HSE06 hybrid DFT run on monoclinic Ga₅As₃Te₃ (Cm) finished: computed band-gap energy = 0.84 eV
the study of a defect in HSE06 (with r2SCAN+rVV10's lattice and size correction) run on cubic ordered Ga₀.₈₇₅Al₀.₁₂₅Sb (F4̄3m), substitutional Ti on the Ga site finished: EA − E_VBM of the defect (HSE06) = 0.62 eV, HSE06 trap depth of the deepest defect level, relative to the nearest band edge = 0.31 eV
HSE06 hybrid DFT run on orthorhombic ZrPbS₃ (Pnma) finished: computed min. direct gap = 2.02 eV, computed band-gap energy (incl. SOC) = 2.00 eV
PBEsol, for its lowest face run on orthorhombic NbHfB₃ (Cmcm) finished: specific surface energy = 3.28 J m-2, Φ = 4.26 eV
PBE0 run on tetragonal Ta₂AlO₆ (P4₂/mnm) finished: largest local moment = 0.19 μ_B, saturation magnetization = 0.00 T, min(E_non-FM) − EFM = -7 meV per magnetic atom
r2SCAN+rVV10 run on rhombohedral PtBrCl (R3̄m), (112̄0) surface finished: surface formation energy = 0.16 J m-2
the RPA on parting layers (on PBEsol's orbitals, with optB86b-vdW's spacing and relaxation) run on ScInS3 (Cmc21) finished: E_exf (RPA) = 15.5 meV Å⁻²
r2SCAN+rVV10 run on tetragonal BeCd₄Te₅ (I4̄), neutral Te vacancy, Te-rich finished: formation energy E_f = 2.60 eV
r2SCAN0 run on triclinic ordered Hf₀.₀₆₂₅Zr₀.₉₃₇₅O₂ (P1) finished: calculated density = 6.41 g/cc, energy relative to competing phases = 12 meV per atom
RPBE run on Pd5SnTe2 (I4/mmm), (001) surface finished: H adsorption energy (RPBE) = 0.84 eV
B3LYP run on tetragonal Ti₈CdPb₇O₂₄ (P4mm) finished: calculated density = 6.83 g/cc, energy relative to competing phases = 20 meV per atom
r2SCAN+U run on Y7InMo8F48 (R-3) finished: atomic volume = 16.8 Å³/atom
r2SCAN+rVV10 run on rhombohedral ordered HgSe₀.₅S₀.₅ (R3m) finished: formation enthalpy = -0.21 eV atom⁻¹
r2SCAN meta-GGA run on monoclinic Al₁₈Co₈Mn₉Mg (C2/m) finished: G = 73 GPa, E-modulus = 176 GPa
r2SCAN meta-GGA run on hexagonal CaSO₄ (P6₂22) finished: atomic volume = 14.8 Å³/atom [lab value: volume = 14.72 Å³/atom (diffraction)]
r2SCAN+rVV10 run on tetragonal Ga₆Y (P4/nbm) finished: Wulff shape elongation = 1.22, equilibrium morphology flatness = 1, dominant facet family's share of the equilibrium crystal shape (ECS) area = 44 %, mean specific surface energy of the Wulff polyhedron = 1.04 J m-2, formation energy of a 5 nm nanoparticle = -0.208 eV atom⁻¹, sphericity Ψ of the equilibrium particle shape = 0.95
r2SCAN+rVV10 run on trigonal ScAgSe₂ (P3̄m1), neutral Ag vacancy, Ag-rich finished: formation energy E_f = 0.25 eV
HSE06 hybrid DFT run on Sr24Nb15O60(AsO4) (R3m) finished: computed band-gap energy (incl. SOC) = 5.83 eV
r2SCAN+rVV10 run on orthorhombic SnHf₃ (Cmcm), (041) surface finished: surface formation energy = 1.87 J m-2
HSE06 hybrid DFT run on monoclinic SnZnCu₂Te₂Se₂ (C2) finished: formation enthalpy = -0.42 eV atom⁻¹
r2SCAN+rVV10 run on triclinic InI₂Br (P1), (100) surface finished: surface formation energy = 0.20 J m-2
r2SCAN+rVV10 run on arsenopyrite (FeAsS) finished: B0 = 158 GPa [lab value: bulk modulus = 123 GPa (powder, synchrotron X-ray diffraction in a diamond anvil cell to 28.2 GPa)]
r2SCAN+rVV10 run on rhombohedral ordered PbTe₀.₅Se₀.₅ (R3̄m), (101̄4) surface finished: surface formation energy = 0.36 J m-2
the study of adsorption in HSE06+D4 (starting from r2SCAN's structures) run on monoclinic NbTi₄C₄ (C2/m), (312̄) surface finished: energy change on hydrogen adsorption using the HSE06 hybrid functional with Grimme's D4 dispersion = -1.21 eV, energy change on nitrogen adsorption using the HSE06 hybrid functional with Grimme's D4 dispersion = -3.38 eV, HSE06+D4 adsorption energy difference (H minus N) = 2.17 eV